First-principles data

BaGe2H (P4/nmm) by r²SCAN+rVV10 -> mass per unit volume 5.46 g/cm³, cohesive energy Ec 3.63 eV per atom, total density of states (TDOS) at EF 0.18 per eV per atom
tetragonal NbSiSb (P4/nmm) by phonons alone in r²SCAN, at 300 K -> electron λ_mfp (300 K, r2SCAN) 24.9 nm
tetragonal CuCl (P4₂/ncm), temperature: 600, doping: 21 by r²SCAN -> conductivity mass for n-type doping of 10²¹ cm⁻³ at 600 K 1.00 mₑ, Fermi surface complexity factor at an electron concentration of 10²¹ cm⁻³ and 600 K 0.8, (S²σ)_max for electron doping along the highest-PF axis (CRTA, τ = 10 fs, T = 600 K) 13.3 μW/(cm K²), inertial (conductivity) effective mass at 10²¹ holes/cm³ and 600 K 1.87 mₑ, complexity factor Nv*K* for p-type doping of 10²¹ carriers/cm³ at 600 K 2.4, (S²σ)_max for hole doping along the highest-PF axis (CRTA, τ = 10 fs, T = 600 K) 57.1 μW/(cm K²)
tetragonal HgSiSe₃ (I-42d) by r²SCAN+rVV10 -> net spin moment 0.00 Bohr magnetons per atom
hexagonal Li₃RaHg₂ (P6/mmm) by r²SCAN -> volume per atom 26.0 Å³/atom
orthorhombic TlF (Pbcm) by r²SCAN -> volume per atom 21.9 Å³/atom [measured: volume 21.68 Å³/atom (diffraction)]
monoclinic Na₂CoAlO₄ (P2/m) by r²SCAN+rVV10 -> net spin moment 0.00 Bohr magnetons per atom
trigonal La₂GaI₂ (P-3m1) by r²SCAN+rVV10 -> net spin moment 0.00 Bohr magnetons per atom
tetragonal KPt₂Be₂ (I4/mmm) by r²SCAN -> enthalpy of formation -0.43 eV per atom
rhombohedral YTh₃C₂ (R3m), wavelength: 633, thickness: 10 by GGA-PBEsol -> b* 5, C* 5, solar absorptance αs (flat surface) 38 %, luminous transmittance in daylight (10 nm film) 29 %, bandwidth of hyperbolic dispersion 0.00 eV, polarization contrast in reflectance at 633 nm 6 points
triclinic Cs₄LuSc₃O₈ (P1) by r²SCAN -> volume per atom 21.5 Å³/atom
Au2InPb3 (P-4m2) by r²SCAN -> mass per unit volume 11.49 g/cm³, decomposition energy (negative if stable) 36 meV/atom, cohesive energy Ec 3.05 eV per atom, total density of states (TDOS) at EF 0.43 per eV per atom
orthorhombic KWSbO₆ (Ima2) by r²SCAN -> enthalpy of formation -2.07 eV per atom
trigonal BeAuScS₃ (P3m1), temperature: 300 by Boltzmann equation in PBEsol -> average lattice thermal conductivity at room temperature from the Boltzmann transport equation (PBEsol) 6.53 W/m-K
TiB (Cmcm) by r²SCAN -> enthalpy of formation -0.89 eV per atom [measured: TiB (Pnma): formation enthalpy -160 kJ/mol (298 K)]
rhombohedral Cs₃Au₃Sb₂ (R-3m) by r²SCAN -> enthalpy of formation -0.58 eV per atom